Simulation summary

When Na3TaF8 in #15 (-1% isotropic strain within the (100) plane) is calculated with PBEsol, the volume is 12.3 Å³ per atom. In experiments on unstrained Na3TaF8 (C2/c), the volume is 12.28 Å³/atom (153 K, diffraction).
When Ti4N3 in #139 (at a pressure of 7.5 GPa) is calculated with r²SCAN, the lattice constant a is 4.176 Å, the lattice constant c is 8.425 Å, the density is 5.278 g/cm³, the mean distance to the nearest neighbour is 2.049 Å, the shortest distance from N to its first shell of neighbours is 1.994 Å and the longest distance from N to its first shell of neighbours is 2.106 Å.
When KCN in Cc (at 2 GPa) is calculated with HSE06, the onset of strong absorption (10 per μm) is 7.500 eV, the reflectance at 589 nm is 4.561 %, the refractive index at 589 nm is 1.543, the extinction coefficient at 589 nm is 0.000, the refractive index at 193 nm is 1.751 and the extinction coefficient at 193 nm is 0.000. When KCN (Fm-3m) at ambient pressure is measured, the refractive index is 1.41 (single crystal, at 589 nm, 298 K).
We ran r²SCAN on Li2CdSTe in P3m1 (+4.5% biaxial strain in the (0001) plane) and found that its volume is 23.9 Å³ per atom.
We ran r²SCAN on TlC4O2F2 in #2 and found that its theoretical smallest direct gap is 3.285 eV.
We ran PBEsol on Ba2Cu6In in #164 and found that its formation energy is 0.08 eV per atom.
We ran r²SCAN on Pb3SiC in #8 and found that its mean distance from the Pb site to its first shell of neighbours is 2.814 Å.
When NiRu in #221 is calculated with r²SCAN, the volume is 12.1 Å³ per atom.